Relaxed structures from a DFT study of K on Ta's site in Ta3N5 (Cmcm)

They can include metastable forms and reference structures, such as a clean host or a free molecule. Learned potentials proposed many of the starting structures, and made any amorphous part.

A periodic cell (KN50Ta29, charge -3, net moment 1 μB), relaxed in HSE06:
80
Lattice="0 -10.2616 0 0 0 10.2984 -9.6807 -5.1308 0" pbc="T T T"
Ta -7.736 -11.652 0.625
Ta -3.863 -11.629 0.633
Ta -9.675 -6.498 0.578
Ta -5.809 -6.495 0.634
Ta -1.935 -6.519 0.623
N -0.003 -7.094 0.737
N -5.805 -12.236 0.763
N -7.748 -7.085 0.757
N -3.879 -7.107 0.764
N -1.933 -1.956 0.757
N -0.002 -9.774 1.101
N -7.735 -9.807 1.236
N -3.904 -9.779 1.231
N -1.965 -4.681 1.236
N -5.79 -4.648 1.229
N -5.817 -7.569 2.541
N -0.005 -2.542 2.466
N -3.874 -2.435 2.531
N -7.731 -12.709 2.561
Ta -7.732 -8.292 2.562
Ta -0.015 -8.254 2.609
Ta -3.894 -8.241 2.572
N -1.956 -7.59 2.567
Ta -1.976 -3.161 2.556
Ta -5.815 -3.109 2.575
N -9.677 -15.014 3.665
N -7.678 -9.782 3.933
N -3.877 -9.758 3.941
N -1.993 -4.659 3.93
N -5.794 -4.626 3.939
N -5.764 -12.208 4.33
N -9.679 -12.136 4.267
N -7.742 -7.11 4.314
N -3.915 -7.071 4.333
N -1.952 -1.996 4.304
Ta -0.003 -1.357 4.251
Ta -3.852 -11.609 4.541
Ta -5.826 -6.476 4.544
Ta -7.762 -11.688 4.582
Ta -1.918 -6.56 4.582
Ta -7.737 -8.893 5.72
Ta -1.935 -3.766 5.712
Ta -3.892 -8.835 5.771
Ta -5.774 -3.702 5.771
N -5.821 -8.226 5.915
N -3.846 -3.097 5.92
N -7.553 -13.22 5.956
N -9.676 -8.481 5.967
N -2.112 -8.098 5.961
K -9.665 -14.251 6.086
N -0.06 -1.109 6.185
N -7.728 -10.692 6.39
N -3.839 -10.717 6.37
N -5.84 -5.584 6.37
N -1.948 -5.564 6.388
Ta -3.839 -12.255 7.742
Ta -7.721 -12.225 7.721
Ta -5.816 -7.123 7.744
Ta -1.929 -7.098 7.718
N -5.732 -12.957 7.792
N -7.721 -7.878 7.779
N -3.935 -7.822 7.793
Ta -9.669 -7.25 7.806
N -1.952 -2.76 7.787
N -9.671 -12.636 7.95
N -9.667 -5.608 8.96
N -7.633 -10.723 9.109
N -3.857 -10.729 9.082
N -5.806 -5.598 9.084
N -2.028 -5.597 9.111
N -7.718 -13.419 9.539
N -1.956 -8.3 9.531
Ta -0.004 -8.847 9.635
N -9.678 -8.354 9.626
N -5.812 -8.262 9.583
N -3.865 -3.129 9.59
Ta -7.722 -8.896 9.694
Ta -3.886 -8.875 9.679
Ta -1.965 -3.765 9.686
Ta -5.801 -3.742 9.677

A periodic cell (KN50Ta29, charge -4), relaxed in HSE06 with forces of up to 0.13 eV/Å left:
80
Lattice="0 -10.2616 0 0 0 10.2984 -9.6807 -5.1308 0" pbc="T T T"
Ta -7.745 -11.649 0.627
Ta -3.86 -11.635 0.632
Ta -9.675 -6.49 0.57
Ta -5.811 -6.502 0.633
Ta -1.924 -6.52 0.625
N -0.001 -7.082 0.738
N -5.802 -12.237 0.765
N -7.751 -7.085 0.757
N -3.881 -7.109 0.765
N -1.93 -1.956 0.757
N -0.001 -9.766 1.107
N -7.749 -9.8 1.232
N -3.917 -9.783 1.23
N -5.777 -4.654 1.23
N -1.954 -4.677 1.232
N -5.83 -7.566 2.542
N -0.006 -2.54 2.488
N -3.861 -2.432 2.533
N -7.725 -12.724 2.561
Ta -7.759 -8.289 2.57
Ta -0.013 -8.287 2.626
Ta -3.903 -8.245 2.568
N -1.961 -7.606 2.567
Ta -1.952 -3.16 2.562
Ta -5.806 -3.113 2.571
N -9.678 -15.023 3.666
N -7.682 -9.786 3.926
N -3.873 -9.765 3.94
N -1.989 -4.668 3.922
N -5.794 -4.634 3.939
N -5.755 -12.213 4.317
N -9.675 -12.109 4.264
N -7.751 -7.119 4.346
N -3.922 -7.076 4.323
N -1.948 -2.012 4.331
Ta -0.01 -1.354 4.374
Ta -3.847 -11.62 4.546
Ta -7.747 -11.686 4.576
Ta -1.929 -6.565 4.575
Ta -5.832 -6.49 4.551
Ta -7.764 -8.911 5.726
Ta -1.911 -3.79 5.715
Ta -3.9 -8.84 5.765
Ta -5.763 -3.706 5.764
N -5.811 -8.224 5.916
N -3.852 -3.094 5.922
K -9.658 -14.121 6.008
N -7.529 -13.213 5.954
N -9.676 -8.646 5.976
N -2.127 -8.096 5.96
N -0.104 -0.962 6.223
N -7.637 -10.711 6.391
N -3.849 -10.719 6.371
N -5.833 -5.584 6.371
N -2.029 -5.587 6.388
Ta -3.838 -12.258 7.734
Ta -7.706 -12.222 7.726
Ta -9.678 -7.2 7.683
Ta -5.817 -7.126 7.735
Ta -1.936 -7.1 7.723
N -5.73 -12.967 7.802
N -7.727 -7.855 7.752
N -3.936 -7.832 7.802
N -1.948 -2.746 7.765
N -9.668 -12.624 7.957
N -9.661 -5.611 8.996
N -7.638 -10.719 9.112
N -3.857 -10.728 9.081
N -5.805 -5.599 9.082
N -2.022 -5.596 9.113
N -7.713 -13.423 9.546
N -1.957 -8.305 9.537
Ta 0 -8.865 9.626
N -9.679 -8.344 9.614
N -5.823 -8.26 9.575
N -3.854 -3.127 9.585
Ta -7.752 -8.881 9.687
Ta -3.892 -8.876 9.673
Ta -1.939 -3.757 9.68
Ta -5.794 -3.744 9.675

A periodic cell (KN50Ta29, charge +1, net moment 1 μB), relaxed in HSE06 with forces of up to 0.78 eV/Å left:
80
Lattice="0 -10.2616 0 0 0 10.2984 -9.6807 -5.1308 0" pbc="T T T"
Ta -7.746 -11.621 0.614
Ta -3.879 -11.641 0.609
Ta -9.651 -6.467 0.623
Ta -5.785 -6.478 0.622
N -9.672 -12.238 0.715
N -5.814 -12.245 0.737
N -7.725 -7.095 0.744
Ta -1.931 -6.561 0.668
N -1.918 -1.993 0.726
N -3.878 -7.127 0.772
N -0.01 -9.78 1.111
N -7.719 -9.766 1.241
N -3.875 -9.785 1.209
N -2.007 -4.682 1.241
N -5.82 -4.649 1.208
N -1.947 -7.585 2.542
Ta -5.826 -3.102 2.545
Ta -1.992 -3.097 2.516
N -3.873 -2.429 2.513
N 0 -2.368 2.539
Ta -9.636 -13.396 2.648
N -7.731 -12.673 2.561
Ta -3.868 -8.268 2.602
Ta -7.697 -8.245 2.593
N -5.793 -7.558 2.596
N -9.505 -14.976 3.722
N -3.867 -9.791 3.919
N -5.711 -4.632 3.904
N -1.871 -4.596 3.889
N -7.727 -9.707 3.956
N -5.783 -12.222 4.314
N -0.023 -7.005 4.261
N -1.975 -2.042 4.335
Ta -0.048 -1.328 4.272
N -7.754 -6.997 4.395
Ta -1.88 -6.392 4.392
Ta -3.891 -11.627 4.513
N -3.81 -7.165 4.46
Ta -5.779 -6.443 4.53
Ta -7.806 -11.66 4.585
Ta -7.833 -8.81 5.731
Ta -5.742 -3.661 5.721
N -1.069 -9.999 5.83
Ta -4.061 -8.902 5.779
Ta -1.909 -3.7 5.757
N -7.564 -13.186 5.906
N -5.883 -8.311 5.913
N -3.812 -3.139 5.903
N -0.034 -2.862 5.971
N -1.737 -9.073 6.06
N -1.885 -5.685 6.269
N -5.821 -5.582 6.345
N -4.02 -10.769 6.351
N -7.944 -10.635 6.382
K -8.358 -5.044 6.807
N -3.791 -7.835 7.574
Ta -3.896 -12.272 7.737
Ta -7.776 -12.194 7.655
Ta -5.754 -7.126 7.742
N -5.759 -12.972 7.753
N -7.72 -7.75 7.777
Ta -1.846 -7.017 7.793
N -1.977 -2.791 7.766
N -9.671 -12.76 7.857
Ta -0.047 -2.232 8
N -0.045 -0.528 8.958
N -7.611 -10.712 9.102
N -3.817 -10.75 9.069
N -5.795 -5.611 9.066
N -1.946 -5.616 9.097
N -7.743 -13.42 9.491
N -5.737 -8.275 9.498
N -1.949 -8.273 9.545
Ta -0.003 -8.827 9.649
N -9.669 -8.417 9.586
N -3.887 -3.158 9.578
Ta -7.635 -8.898 9.702
Ta -3.832 -8.911 9.702
Ta -2.031 -3.784 9.745
Ta -5.839 -3.739 9.658

A periodic cell (KN50Ta29, charge +4), relaxed in DD-RSH-CAM with forces of up to 0.31 eV/Å left:
80
Lattice="0 -10.2616 0 0 0 10.2984 -9.6807 -5.1308 0" pbc="T T T"
Ta -7.773 -11.652 0.625
Ta -3.928 -11.621 0.607
Ta -9.654 -6.466 0.612
Ta -5.758 -6.482 0.609
N -7.719 -7.082 0.725
N -0.001 -7.096 0.725
Ta -1.922 -6.529 0.673
N -5.838 -12.265 0.782
N -3.855 -7.131 0.759
N -1.962 -1.964 0.755
N 0.001 -9.76 1.101
N -7.695 -9.769 1.191
N -3.857 -9.781 1.206
N -5.869 -4.661 1.228
N -2.071 -4.647 1.237
Ta -7.662 -8.245 2.518
N -1.946 -7.59 2.536
Ta -5.884 -3.174 2.546
Ta -2.086 -3.094 2.515
N -0.02 -2.436 2.455
N -7.797 -12.707 2.577
Ta -3.84 -8.314 2.599
N -5.757 -7.577 2.577
N -3.977 -2.416 2.624
Ta -0.027 -8.388 2.677
N -9.679 -15.016 3.881
N -3.87 -9.815 3.94
N -7.767 -9.659 3.906
N -5.594 -4.689 3.932
N -1.877 -4.548 3.903
Ta -0.024 -1.466 4.142
N -0.119 -7.079 4.338
N -7.729 -7.019 4.321
Ta -8.02 -11.518 4.42
Ta -1.935 -6.358 4.378
N -1.992 -1.956 4.368
N -5.964 -12.347 4.526
N -3.797 -7.221 4.491
Ta -5.77 -6.513 4.47
Ta -3.91 -11.625 4.557
N -7.03 -12.908 5.459
Ta -7.861 -8.787 5.738
Ta -4.131 -8.88 5.814
Ta -5.505 -3.863 5.798
Ta -1.844 -3.692 5.785
N -5.91 -8.346 5.911
N -3.733 -3.16 5.942
N -0.017 -2.777 5.921
N -1.879 -5.666 6.249
N -8.094 -10.615 6.303
N -1.81 -9.518 6.341
K -8.419 -4.646 6.327
N -4.099 -10.785 6.37
N -5.854 -5.681 6.35
N -1.182 -10.375 6.543
N -3.767 -7.81 7.544
N -5.795 -13.024 7.731
N -9.61 -12.728 7.747
Ta -7.717 -12.042 7.676
Ta -3.905 -12.259 7.774
N -7.72 -7.767 7.752
Ta -5.764 -7.122 7.765
Ta -1.797 -6.921 7.831
N -1.96 -2.713 7.769
Ta -0.009 -2.121 7.964
N -9.632 -5.583 8.94
N -7.631 -10.698 9.053
N -3.851 -10.738 9.089
N -5.768 -5.606 9.077
N -1.86 -5.551 9.112
N -7.735 -13.35 9.502
N -5.735 -8.283 9.507
N -1.921 -8.239 9.496
Ta -9.647 -13.921 9.64
N -9.668 -8.309 9.571
N -3.904 -3.145 9.573
Ta -7.643 -8.859 9.69
Ta -3.81 -8.877 9.706
Ta -5.851 -3.728 9.659
Ta -2.018 -3.706 9.748

A periodic cell (KN50Ta29, charge +3, net moment 1 μB), relaxed in DD-RSH-CAM with forces of up to 0.18 eV/Å left:
80
Lattice="0 -10.2616 0 0 0 10.2984 -9.6807 -5.1308 0" pbc="T T T"
Ta -7.74 -11.626 0.58
Ta -3.894 -11.629 0.607
Ta -9.639 -6.473 0.622
Ta -5.795 -6.455 0.616
N -5.826 -12.241 0.733
N -0.008 -7.12 0.727
Ta -1.983 -6.537 0.681
N -7.721 -7.102 0.755
N -3.895 -7.114 0.771
N -1.921 -1.985 0.75
N -9.66 -14.919 1.177
N -7.666 -9.782 1.22
N -3.868 -9.778 1.216
N -2.08 -4.663 1.244
N -5.836 -4.633 1.201
Ta -5.848 -13.357 2.549
N -9.664 -7.603 2.515
N -1.966 -7.525 2.538
Ta -2.053 -3.111 2.519
N -3.898 -2.423 2.528
Ta -9.668 -13.312 2.577
N -7.751 -12.66 2.565
Ta -7.632 -8.306 2.564
Ta -3.864 -8.278 2.612
N -5.771 -7.578 2.599
N -9.659 -15.034 3.599
N -3.853 -9.774 3.936
N -5.713 -4.622 3.895
N -1.873 -4.577 3.903
N -7.732 -9.74 3.963
Ta -9.676 -6.631 4.169
N -5.8 -12.224 4.332
N -0.053 -7.092 4.296
N -1.968 -2.002 4.349
N -7.721 -7.011 4.379
Ta -1.889 -6.37 4.397
Ta -3.899 -11.612 4.522
N -3.8 -7.169 4.494
Ta -5.77 -6.418 4.519
Ta -7.823 -11.69 4.577
Ta -7.853 -8.852 5.731
Ta -5.754 -3.65 5.731
N -0.971 -10.093 5.78
Ta -4.125 -8.859 5.797
Ta -1.929 -3.684 5.78
N -7.602 -13.221 5.907
N -5.91 -8.352 5.93
N -3.824 -3.121 5.905
N -0.029 -2.839 5.927
N -1.613 -9.258 6.035
N -1.885 -5.664 6.275
N -5.826 -5.588 6.332
N -7.996 -10.659 6.382
N -3.956 -10.744 6.359
K -8.316 -5.092 6.849
N -3.77 -7.8 7.54
Ta -7.811 -12.212 7.646
N -5.778 -12.95 7.744
Ta -3.906 -12.249 7.729
N -7.724 -7.742 7.77
N -0.045 -7.682 7.844
Ta -5.762 -7.108 7.758
Ta -1.873 -6.933 7.841
N -1.972 -2.768 7.76
Ta -0.044 -2.227 8.008
N -0.062 -0.527 8.988
N -7.654 -10.715 9.081
N -3.828 -10.738 9.08
N -5.808 -5.597 9.063
N -1.919 -5.569 9.124
N -7.769 -13.417 9.483
N -5.736 -8.27 9.482
N -9.667 -8.399 9.594
N -1.968 -8.245 9.559
N -3.899 -3.138 9.571
Ta -7.628 -8.899 9.683
Ta -3.837 -8.905 9.719
Ta -0.031 -8.81 9.658
Ta -5.849 -3.717 9.653
Ta -2.045 -3.73 9.764

A periodic cell (KN50Ta29, charge +2), relaxed in DD-RSH-CAM with forces of up to 0.57 eV/Å left:
80
Lattice="0 -10.2616 0 0 0 10.2984 -9.6807 -5.1308 0" pbc="T T T"
Ta -7.762 -11.63 0.595
Ta -3.896 -11.634 0.609
Ta -9.636 -6.471 0.608
Ta -5.778 -6.463 0.622
N -5.831 -12.243 0.739
N -7.711 -7.097 0.74
N -0.002 -7.119 0.73
Ta -1.939 -6.547 0.692
N -1.922 -1.98 0.731
N -3.876 -7.116 0.78
N -9.677 -14.912 1.099
N -7.686 -9.779 1.226
N -3.871 -9.781 1.218
N -2.041 -4.662 1.246
N -5.823 -4.638 1.202
N -9.663 -7.554 2.488
Ta -5.842 -3.099 2.549
Ta -2.025 -3.095 2.515
N -3.883 -2.418 2.521
N -7.755 -12.707 2.573
Ta -7.652 -8.282 2.566
Ta -3.858 -8.277 2.613
N -5.774 -7.568 2.593
N -1.949 -7.571 2.552
Ta -9.657 -13.427 2.665
N -9.603 -15.014 3.762
N -3.851 -9.771 3.939
N -5.699 -4.623 3.896
N -1.874 -4.566 3.896
N -7.729 -9.731 3.954
Ta -9.674 -6.558 4.17
N -5.79 -12.221 4.32
N -0.043 -7.032 4.285
N -1.958 -1.994 4.345
N -7.721 -7.02 4.372
Ta -1.882 -6.36 4.391
Ta -3.893 -11.608 4.522
N -3.804 -7.164 4.489
Ta -5.77 -6.42 4.516
Ta -7.82 -11.675 4.574
Ta -7.858 -8.839 5.724
Ta -5.748 -3.647 5.73
Ta -4.13 -8.854 5.799
Ta -1.917 -3.675 5.773
N -7.586 -13.204 5.905
N -1.062 -10.072 5.9
N -5.911 -8.338 5.924
N -3.819 -3.114 5.902
N -0.027 -2.854 5.951
N -1.667 -9.201 6.121
N -1.894 -5.656 6.265
N -5.834 -5.582 6.331
N -3.987 -10.742 6.359
N -7.974 -10.648 6.377
K -8.352 -5.081 6.76
N -3.784 -7.791 7.541
Ta -7.812 -12.203 7.645
N -5.769 -12.957 7.746
Ta -3.906 -12.246 7.729
N -7.716 -7.744 7.773
N -0.04 -7.633 7.82
Ta -5.765 -7.098 7.759
Ta -1.871 -6.929 7.837
N -1.978 -2.767 7.763
Ta -0.041 -2.23 7.997
N -0.053 -0.521 8.941
N -7.644 -10.717 9.09
N -3.828 -10.735 9.08
N -5.795 -5.595 9.066
N -1.925 -5.571 9.127
N -7.766 -13.415 9.474
N -5.732 -8.268 9.489
N -1.965 -8.243 9.545
Ta -0.026 -8.819 9.65
N -9.663 -8.399 9.591
N -3.899 -3.139 9.577
Ta -7.627 -8.9 9.688
Ta -3.835 -8.903 9.726
Ta -5.849 -3.716 9.655
Ta -2.04 -3.732 9.763

A periodic cell (KN50Ta29, charge +1, net moment 1 μB), relaxed in DD-RSH-CAM with forces of up to 0.12 eV/Å left:
80
Lattice="0 -10.2616 0 0 0 10.2984 -9.6807 -5.1308 0" pbc="T T T"
Ta -7.75 -11.614 0.612
Ta -3.887 -11.638 0.614
Ta -9.654 -6.465 0.626
Ta -5.79 -6.47 0.624
N -9.679 -12.233 0.72
N -5.822 -12.24 0.737
N -7.728 -7.091 0.743
Ta -1.941 -6.55 0.678
N -1.924 -1.99 0.727
N -3.884 -7.12 0.779
N -0.019 -9.773 1.1
N -7.721 -9.761 1.238
N -3.875 -9.783 1.209
N -2.013 -4.671 1.243
N -5.822 -4.642 1.207
N -1.953 -7.575 2.542
Ta -5.83 -3.098 2.546
Ta -1.992 -3.091 2.525
N -3.878 -2.423 2.514
N -0.006 -2.369 2.539
Ta -9.638 -13.379 2.639
N -7.733 -12.667 2.556
Ta -3.875 -8.264 2.609
Ta -7.704 -8.24 2.597
N -5.799 -7.557 2.599
N -9.493 -14.978 3.683
N -3.87 -9.786 3.922
N -5.717 -4.631 3.904
N -1.886 -4.596 3.892
N -7.73 -9.708 3.958
N -5.787 -12.223 4.313
N -0.025 -7.012 4.265
N -1.982 -2.045 4.343
Ta -0.054 -1.308 4.274
N -7.761 -6.999 4.403
Ta -1.886 -6.39 4.391
Ta -3.896 -11.621 4.515
N -3.814 -7.166 4.46
Ta -5.787 -6.44 4.533
Ta -7.81 -11.658 4.587
Ta -7.837 -8.81 5.733
Ta -5.747 -3.657 5.721
N -1.041 -10.103 5.782
Ta -4.066 -8.899 5.792
Ta -1.915 -3.696 5.762
N -7.575 -13.187 5.906
N -5.881 -8.31 5.915
N -3.823 -3.131 5.911
N -0.039 -2.89 5.977
N -1.703 -9.215 6.06
N -1.892 -5.684 6.265
N -5.822 -5.577 6.345
N -4.027 -10.763 6.356
N -7.947 -10.634 6.379
K -8.35 -5.032 6.828
N -3.785 -7.823 7.563
Ta -3.904 -12.265 7.741
Ta -7.79 -12.188 7.655
Ta -5.758 -7.117 7.742
N -5.768 -12.965 7.756
N -7.721 -7.736 7.773
N -0.005 -7.619 7.841
Ta -1.853 -6.987 7.813
N -1.984 -2.777 7.768
Ta -0.052 -2.226 7.994
N -0.054 -0.521 8.958
N -7.617 -10.706 9.099
N -3.828 -10.742 9.073
N -5.801 -5.603 9.067
N -1.952 -5.599 9.104
N -7.756 -13.418 9.486
N -5.738 -8.267 9.494
N -1.959 -8.259 9.547
Ta -0.017 -8.824 9.649
N -9.671 -8.406 9.583
N -3.896 -3.151 9.58
Ta -7.637 -8.89 9.7
Ta -3.836 -8.906 9.71
Ta -5.849 -3.73 9.655
Ta -2.039 -3.764 9.75

A periodic cell (KN50Ta29), relaxed in DD-RSH-CAM with forces of up to 0.49 eV/Å left:
80
Lattice="0 -10.2616 0 0 0 10.2984 -9.6807 -5.1308 0" pbc="T T T"
Ta -7.687 -11.644 0.605
Ta -3.862 -11.614 0.642
Ta -5.827 -6.482 0.642
Ta -2 -6.508 0.609
N -0.011 -7.098 0.723
Ta -0.003 -1.486 0.653
N -5.794 -12.232 0.762
N -7.753 -7.103 0.821
N -3.903 -7.102 0.763
N -1.944 -1.975 0.82
N -7.682 -9.815 1.227
N -3.884 -9.77 1.238
N -2.022 -4.684 1.228
N -5.819 -4.639 1.235
N -0.011 -9.847 1.36
Ta -0.022 -8.057 2.534
N -0.01 -2.688 2.524
N -7.731 -12.645 2.562
Ta -7.639 -8.349 2.58
Ta -3.886 -8.236 2.59
N -5.788 -7.588 2.559
N -1.969 -7.515 2.565
Ta -2.078 -3.212 2.583
Ta -5.836 -3.105 2.597
N -3.916 -2.449 2.557
N -0.003 -10.053 2.836
N -5.815 -4.615 3.949
N -7.66 -9.783 3.978
N -3.881 -9.746 3.951
N -2.029 -4.651 3.976
Ta -0.003 -1.397 4
N -7.746 -7.054 4.261
N -0.008 -7.075 4.284
N -1.953 -1.932 4.267
N -5.785 -12.212 4.375
N -3.909 -7.072 4.369
Ta -3.861 -11.584 4.545
Ta -5.828 -6.452 4.549
Ta -7.771 -11.694 4.612
Ta -1.926 -6.559 4.612
Ta -7.723 -8.879 5.749
Ta -1.965 -3.743 5.746
Ta -3.901 -8.828 5.791
Ta -5.788 -3.695 5.795
N -5.857 -8.241 5.929
N -3.83 -3.111 5.933
N 0.001 -2.956 5.855
N -7.601 -13.252 5.964
K -0.006 -9.351 5.982
N -2.091 -8.116 5.967
N -0.009 -1.497 6.03
N -7.873 -10.685 6.409
N -3.837 -10.712 6.377
N -5.848 -5.582 6.376
N -1.815 -5.549 6.408
Ta -7.729 -12.256 7.705
Ta -1.948 -7.122 7.706
N -5.75 -12.929 7.782
Ta -3.84 -12.237 7.753
N -7.757 -7.866 7.799
N -3.938 -7.8 7.787
Ta -5.836 -7.108 7.757
N -1.928 -2.733 7.798
Ta -9.678 -7.164 7.936
N -0.003 -7.701 7.962
N -7.678 -10.728 9.09
N -3.855 -10.728 9.1
N -5.829 -5.599 9.099
N -2.007 -5.598 9.092
N 0.001 -0.455 9.079
N -7.719 -13.411 9.559
Ta -0.015 -8.765 9.637
N -5.824 -8.264 9.581
N -1.972 -8.287 9.555
N -3.869 -3.133 9.581
Ta -7.7 -8.909 9.688
Ta -3.898 -8.873 9.691
Ta -2.001 -3.776 9.688
Ta -5.805 -3.743 9.689
N -0.004 -3.167 9.662

A periodic cell (KN50Ta29, charge -1, net moment 1 μB), relaxed in DD-RSH-CAM with forces of up to 0.53 eV/Å left:
80
Lattice="0 -10.2616 0 0 0 10.2984 -9.6807 -5.1308 0" pbc="T T T"
Ta -7.717 -11.664 0.631
Ta -3.858 -11.61 0.64
Ta -9.67 -6.481 0.612
Ta -5.803 -6.479 0.644
Ta -1.943 -6.527 0.629
N -9.678 -12.236 0.732
N -5.794 -12.242 0.771
N -7.736 -7.082 0.77
N -3.876 -7.109 0.773
N -1.937 -1.954 0.769
N -9.677 -14.913 1.117
N -3.878 -9.769 1.238
N -1.989 -4.68 1.249
N -5.798 -4.638 1.235
N -7.692 -9.812 1.25
N -9.679 -7.672 2.424
N -7.719 -12.685 2.572
Ta -7.672 -8.302 2.562
Ta -3.879 -8.234 2.591
Ta -0.009 -8.202 2.631
N -5.804 -7.566 2.56
N -1.955 -7.565 2.579
Ta -2.019 -3.169 2.563
Ta -5.816 -3.104 2.598
N -3.874 -2.428 2.559
N -9.664 -14.913 3.731
N -3.883 -9.744 3.948
N -5.789 -4.615 3.945
N -7.637 -9.761 3.963
Ta -9.676 -6.448 4.014
N -2.026 -4.629 3.96
N -9.676 -12.061 4.228
N -7.762 -7.06 4.309
N -1.916 -1.931 4.311
N -5.765 -12.208 4.368
N -3.907 -7.066 4.361
Ta -3.852 -11.576 4.546
Ta -5.817 -6.444 4.55
Ta -7.77 -11.682 4.594
Ta -1.901 -6.551 4.592
Ta -7.669 -8.884 5.733
Ta -1.996 -3.752 5.731
Ta -3.857 -8.815 5.791
Ta -5.81 -3.683 5.797
N -7.617 -13.238 5.949
N -5.821 -8.239 5.922
N -2.051 -8.105 5.949
N -3.842 -3.11 5.926
N -9.67 -8.203 5.98
N -9.68 -6.815 6.016
K -9.676 -14.614 6.301
N -7.82 -10.667 6.404
N -3.803 -10.707 6.376
N -5.865 -5.578 6.375
N -1.849 -5.533 6.403
Ta -7.749 -12.233 7.707
Ta -1.903 -7.099 7.705
N -5.744 -12.948 7.768
Ta -3.846 -12.237 7.756
N -7.719 -7.847 7.805
N -3.918 -7.811 7.775
Ta -5.804 -7.107 7.763
N -1.942 -2.715 7.8
N -9.671 -12.69 7.936
Ta -9.665 -7.327 8.034
N -9.669 -5.617 8.95
N -7.626 -10.73 9.112
N -3.864 -10.724 9.096
N -5.798 -5.595 9.097
N -2.026 -5.6 9.115
N -7.717 -13.408 9.541
N -1.949 -8.284 9.535
N -5.791 -8.262 9.581
N -3.875 -3.13 9.581
Ta -7.659 -8.923 9.722
Ta -3.87 -8.868 9.691
Ta -0.002 -8.811 9.671
N -9.672 -8.397 9.672
Ta -2.014 -3.787 9.72
Ta -5.807 -3.736 9.689

A periodic cell (KN50Ta29, charge -2), relaxed in DD-RSH-CAM with forces of up to 0.11 eV/Å left:
80
Lattice="0 -10.2616 0 0 0 10.2984 -9.6807 -5.1308 0" pbc="T T T"
Ta -7.724 -11.653 0.636
Ta -3.864 -11.62 0.639
Ta -9.67 -6.499 0.627
Ta -5.795 -6.489 0.643
Ta -1.935 -6.518 0.635
N -9.678 -12.234 0.738
N -5.803 -12.24 0.767
N -7.736 -7.085 0.771
N -3.868 -7.108 0.769
N -1.936 -1.955 0.771
N -9.676 -14.912 1.115
N -3.884 -9.774 1.234
N -1.97 -4.683 1.25
N -5.795 -4.643 1.232
N -7.706 -9.815 1.251
N -9.679 -7.666 2.455
N -5.793 -7.572 2.541
N -3.885 -2.435 2.538
N -7.726 -12.702 2.571
Ta -7.683 -8.292 2.562
Ta -3.877 -8.242 2.588
Ta -0.009 -8.236 2.637
N -1.949 -7.58 2.578
Ta -2.011 -3.159 2.564
Ta -5.82 -3.111 2.593
N -9.67 -14.949 3.738
N -3.88 -9.749 3.947
N -5.789 -4.618 3.945
N -7.653 -9.771 3.956
N -2.015 -4.64 3.954
Ta -9.674 -6.472 4.132
N -9.676 -12.089 4.243
N -7.724 -7.087 4.282
N -1.952 -1.963 4.284
N -5.769 -12.212 4.362
N -3.902 -7.072 4.357
Ta -3.852 -11.587 4.545
Ta -5.815 -6.454 4.549
Ta -7.774 -11.683 4.6
Ta -1.898 -6.552 4.598
Ta -7.696 -8.873 5.722
Ta -1.968 -3.739 5.719
Ta -3.867 -8.82 5.79
Ta -5.799 -3.688 5.794
N -9.669 -8.155 5.929
N -5.829 -8.236 5.922
N -3.833 -3.108 5.927
N -7.602 -13.239 5.958
N -2.065 -8.106 5.958
N 0.001 -1.546 6.091
K -9.675 -14.551 6.29
N -7.834 -10.667 6.397
N -3.813 -10.711 6.375
N -5.85 -5.582 6.375
N -1.829 -5.533 6.396
Ta -7.746 -12.227 7.712
Ta -1.904 -7.092 7.709
N -5.736 -12.947 7.773
Ta -3.836 -12.247 7.757
N -7.716 -7.886 7.815
N -3.928 -7.815 7.778
Ta -5.815 -7.116 7.762
N -1.945 -2.752 7.813
N -9.671 -12.662 7.941
Ta -9.665 -7.26 7.966
N -9.668 -5.594 8.952
N -7.628 -10.731 9.114
N -3.856 -10.727 9.091
N -5.805 -5.597 9.092
N -2.03 -5.6 9.116
N -7.718 -13.415 9.533
N -1.95 -8.29 9.528
N -5.793 -8.262 9.592
N -3.874 -3.13 9.592
Ta -7.684 -8.912 9.705
Ta -3.872 -8.871 9.688
Ta -0.002 -8.812 9.676
N -9.673 -8.372 9.664
Ta -1.992 -3.779 9.704
Ta -5.807 -3.739 9.686
